{"compound": "InGa5P3As3", "space_group": "No. 25", "method": "mBJ", "calculated largest energy gap near the Fermi level [eV]": 1.835, "calculated ε(lowest unoccupied) − ε(highest occupied) [eV]": 1.835}
{"compound": "Ba2BiTaO6", "space_group": "R-3", "system": "La substituting for Ba, 1 in 8", "measured": "Ba2BiTaO6 (R-3): band gap = 3.2 eV (film, 40 nm, optical absorption)", "method": "HSE06 hybrid DFT", "calculated largest energy gap near the Fermi level [eV]": 1.925, "calculated ε(lowest unoccupied) − ε(highest occupied) [eV]": 1.322, "net magnetic moment of the simulation cell (spin only) [μ_B]": 1, "maximum local spin moment [μ_B]": 0.321}